First-principles data

| formula | space group | system | method | remark | highest-frequency Γ mode without LO–TO splitting [cm⁻¹] | experiment |
|---|---|---|---|---|---|---|
| Ti-Mo-Ru compound Ti$_{2}$MoRu | P4/mmm | - | PET-MAD-S 1.6 (machine-learned potential) | without LO-TO splitting | 323 | - |
| Ga$_{2}$AlPAs$_{2}$ | I-4m2 | - | PBEsol | without LO-TO splitting | 387 | - |
| c-BN | - | - | GFN1-xTB (tight binding) | without LO-TO splitting | 1007 | highest zone-centre phonon 1055 cm⁻¹ (zinc blende, UV Raman) |
| rock-salt RbCl | Fm-3m | - | PBEsol | without LO-TO splitting | 113 | RbCl (Fm-3m): highest zone-centre phonon 118 cm⁻¹ (film, far-infrared transmission) |
| Pt-Al-Cu compound PtAlCu$_{2}$ | I-4m2 | - | PBEsol | without LO-TO splitting | 290 | - |
| VW$_{2}$MoC$_{4}$ (vanadium tungsten molybdenum carbide) | Pmm2 | - | PBEsol | without LO-TO splitting | 759 | - |
| InAl$_{2}$P$_{2}$As | I-4m2 | (001) in-plane biaxial strain of +3% | PBEsol | without LO-TO splitting | 395 | - |
| Mo-Pd compound MoPd$_{3}$ | I4/mmm | - | PET-MAD-S 1.6 (machine-learned potential) | without LO-TO splitting | 206 | - |
| AlWC2 | P-6m2 | - | PBEsol | without LO-TO splitting | 722 | - |
| NaCl-type CaTe | - | - | PBEsol | without LO-TO splitting | 162 | - |
| InAlN$_{2}$ (indium aluminum nitride) | P3m1 | - | PBE | without LO-TO splitting | 689 | - |
| rocksalt RbBr | - | under an applied pressure of 1.5 GPa | PET-OMAD-S (machine-learned potential) | without LO-TO splitting | 104 | RbBr (Fm-3m): highest zone-centre phonon 88 cm⁻¹ (film, far-infrared transmission) |